First-principles data

With hybrid DFT (HSE06), we obtain for BiTeF in No. 186 ((0001) in-plane biaxial strain of +2%, no out-of-plane cell relaxation) a calculated VBM–CBM gap of 1.83 eV. With MS-PBEl, we obtain for Hf2Pd3Pt3 in No. 69 a calculated VBM–CBM gap of 0.00 eV. With HISS, we obtain for Ga4Al3P3Sb4 in No. 160 (shear strain of +4.5% between the [0001] and [1-100] directions) a calculated VBM–CBM gap of 0.49 eV. Experimentally, unstrained TaN (ε, hexagonal, P-62m) has a band gap of 0 eV (a metal, no gap). Calculations on TaN (tantalum mononitride) in No. 189 ((0001) in-plane biaxial strain of +1.6%, no out-of-plane cell relaxation) with DFT-PBEsol yield a calculated VBM–CBM gap of 0.00 eV. In experiments on unstrained Co2Si (Pnma), the band gap is 0 eV (metallic, no gap). With DFT (LDA), we obtain for Co2Si in P-62m (on the lattice of Pd2Si) a calculated VBM–CBM gap of 0.00 eV. Calculations on Lu4C3 in No. 220 with hybrid DFT (HSE06) yield a calculated VBM–CBM gap of 1.23 eV. With HISS, we obtain for ScPtPd2 in No. 123 a calculated VBM–CBM gap of 0.00 eV. In the lab, HfS3 (P21/m) shows a band gap of 1.95 eV. Calculations on HfS3 (hafnium trisulphide) in No. 11 with DFT (LDA) yield a calculated VBM–CBM gap of 0.90 eV.